Within DFT-r2SCAN, Lu1 Ru2 Si2 (No. 139) is found to have a computed band gap E_g of 0.00 eV.
B2 O9 S2 (No. 5) was studied in r²SCAN+rVV10 (remark: without LO-TO splitting), where its top zone-centre optical mode equals 1447 cm^-1.
Within r²SCAN+rVV10, Br2 C1 Y2 (No. 164) is found to have a maximum eigenvalue of the hole effective-mass tensor of 27.65 m_0, a vertical energy spacing from the valence band edge to the next band below of 0.00 eV, a smallest vertical gap to the next band up among states near the conduction band edge of 3.23 eV, a smallest separation ΔE_min to the next band for near-edge hole states of 0.00 eV, a splitting between the spin-up and spin-down conduction band minima of 0.00 eV and an energy separation between the VBM and the opposite-spin valence band edge of 0.00 eV.
Within DFT-r2SCAN, Rh4 Sn1 Tl1 Zn2 (No. 123) is found to have a theoretical density of 11.83 g/cm^3, a cohesive energy of 4.13 eV per atom and a DOS at E_F of 0.167 per eV per atom.
Experiment gives SnS (orthorhombic puckered-layer (Pmcn), Pnma) a smallest direct gap of 1.28 eV (300 K, polarized reflection/transmission). beta-stannous sulfide was studied in DFT-HSE06, where its computed minimum direct band gap equals 0.95 eV.
Within r²SCAN+rVV10, Ta4 Ti1 W1 (No. 123) is found to have a net magnetic moment μ of 0.00 μB/atom.
Cl4 Ga1 K1 Zn1 (No. 62) was studied in DFT-r2SCAN, where its volume equals 29.2 Å³ per atom.
Se2 Y1 Zr1 (No. 166) was studied in DFT-r2SCAN, where its net magnetic moment μ equals 0.00 μB/atom.
Within DFT-PBEsol, As1 Na1 S2 (No. 43) is found to have a high-frequency dielectric constant ε_∞ of 8.91, a lowest zone-centre optical mode frequency of -18 cm^-1 and a top of the phonon spectrum at Γ with the LO–TO correction applied of 342 cm^-1.
Bi1 N1 Th1 (No. 129) was studied in r²SCAN+rVV10, from the optical spectrum, where its intraband plasma energy ħω_p equals 6.24 eV.
Within r²SCAN with spin-orbit coupling, As3 La1 Sn2 Sr1 (No. 160) is found to have a Rashba parameter at the VBM (r2SCAN) of 0.47 eV Å and a valley splitting energy at the top of the valence band with the r2SCAN meta-GGA of 0.000 meV.
F1 H2 Li1 Sr1 (No. 164) was studied in DFT-r2SCAN, where its computed band gap E_g equals 3.98 eV.